First-principles data

Crystal	Symmetry	System	Theory	Remark	Result	observed
S	Pm3̄m	-	r2SCAN+rVV10	-	volume 16.8 Å³/atom	S (Fddd): volume = 25.78 Å³/atom (diffraction)
Cu₃NbS₂Te₂	Cmm2	-	PBEsol	doubtful	density of states within about 0.2 eV of the Fermi level 0.122 states/eV per atom	-
CuSbSe2	R3m	at 1 GPa	PBE	-	density of states within about 0.2 eV of the Fermi level 0.447 states/eV per atom; mean Fermi velocity 3.729 10⁵ m/s	-
WS₃	P4/mbm	-	PET-OMat-S (machine-learned potential)	doubtful: it relaxed to a cell whose proportions differ from the given one's by over 8%	energy relative to the P6/mmm structure -190.7 meV/atom	-
SnGeSe₂	-	two-dimensional structure, in-plane εxx = εyy = +2%	PBEsol	doubtful	electron effective mass 0.19 m_e	-
Zn₂Cd₂SeTe₃	R3m	(0001) plane strained biaxially by -3.6%, remaining dimensions unchanged	Stillinger-Weber (force field)	-	energy relative to the unstrained cell 28.77 meV/atom; mean in-plane stress, positive in tension -4.713 GPa	-
HfTiN₂	P4/mmm	-	PBEsol	-	elastic constant C13 110.7 GPa; elastic constant C33 655.9 GPa; elastic constant C44 143.6 GPa; Poisson's ratio (Hill average) 0.238; longitudinal speed of sound in a polycrystal 7.283 km/s; transverse speed of sound in a polycrystal 4.268 km/s	-
In₅AlP₆	P4̄m2	-	GFN1-xTB (tight binding)	-	volume 25.6 Å³/atom	-